{"formula": "HfTi2ZrO8", "sg": "Imm2", "xc": "MACE-MPA-0 (machine-learned potential)", "atomic volume [Å^3/atom]": 12}
{"formula": "Se4Sn2Te2Zr", "sg": "P3m1", "case": "biaxial ε∥ = +1.5%, (0001) plane", "xc": "HSE06+D3(BJ)", "atomic volume [Å^3/atom]": 26}
{"formula": "Al2Lu6O", "sg": "Fm-3m", "xc": "DFT-r2SCAN", "atomic volume [Å^3/atom]": 22}
{"formula": "NbTaWZn", "sg": "I4/mmm", "xc": "N12", "atomic volume [Å^3/atom]": 16}
{"formula": "LaSc5Al4", "sg": "P4/mmm", "xc": "DFT-PBEsol", "atomic volume [Å^3/atom]": 21}
{"formula": "Cd6S3Se2Te", "sg": "P31m", "xc": "DFT-r2SCAN", "atomic volume [Å^3/atom]": 28}
{"formula": "chalcopyrite CuGaSe2", "sg": "I-42d", "case": "under uniaxial strain of +0.8% in the [100] direction", "measured": "unstrained CuGaSe2 (I-42d): volume = 21.76 Å³/atom (293 K, diffraction)", "xc": "DFT-HSE06", "atomic volume [Å^3/atom]": 22}
{"formula": "Ca2Y4Pt5Au", "sg": "I4/mmm", "xc": "DFT-PBEsol", "atomic volume [Å^3/atom]": 21}
{"formula": "Al3N4Sc", "sg": "P3m1", "case": "biaxial ε∥ = +0.5%, (0001) plane", "xc": "DFT (LDA)", "atomic volume [Å^3/atom]": 11}
{"formula": "Mg5HgO6", "sg": "C2/m", "xc": "r²SCAN+D3(BJ)-ATM", "atomic volume [Å^3/atom]": 10}
{"formula": "AsO2S4Sb3", "sg": "Cm", "xc": "MACE-MPA-0+D3(BJ) (machine-learned potential)", "atomic volume [Å^3/atom]": 20}
{"formula": "AlGa3Sb4", "sg": "Amm2", "case": "under uniaxial strain of -1.2% in the [001] direction", "xc": "HSEsol", "atomic volume [Å^3/atom]": 28}
{"formula": "Ca5SSe4", "sg": "Immm", "xc": "PET-OMat-S (machine-learned potential)", "atomic volume [Å^3/atom]": 26}
{"formula": "SrSi2", "sg": "P4332", "measured": "volume = 23.26 Å³/atom (diffraction)", "xc": "DFT (LDA)", "atomic volume [Å^3/atom]": 22}
{"formula": "Ga2SeTe2", "sg": "I41md", "xc": "PET-OMat-S (machine-learned potential)", "atomic volume [Å^3/atom]": 36}
{"formula": "AlPdRhZn", "sg": "P4mm", "case": "at 6 gigapascals", "xc": "HISS", "atomic volume [Å^3/atom]": 13}